Simulation summary

full-Heusler Co2FeGe by BEEF-vdW => net moment 1.45 μB per atom [observed: saturation moment per atom = 1.385 μB (full-Heusler)]
rock-salt CaSe (Fm-3m) by r²SCAN0 => lattice constant a 5.935 Å [observed: a = 5.91 Å (host lattice for dilute Eu2+ doping)]